Task: estimate the optB88-vdW result for HfNbSi2C4 in P3m1, trigonal (-0.75% uniaxial strain along [0001]).
Answer: average volume per atom 13.0 Å³ per atom

Q: What does PET-OMAD-S (machine-learned potential) give for TaNb3N4 in P-6m2, hexagonal (-0.75% uniaxial strain along [0001])?
A: The average volume per atom is 10.6 Å³ per atom.

Task: estimate the DFT-PBE result for K2PtBr4 in P4/mmm (+1.6% biaxial strain in the (001) plane).
Answer: average volume per atom 36.8 Å³ per atom

Task: estimate the revPBE result for B1 hafnium nitride.
Answer: average volume per atom 11.9 Å³ per atom
Experimentally, HfN (Fm-3m) has a volume of 11.53 Å³/atom (diffraction).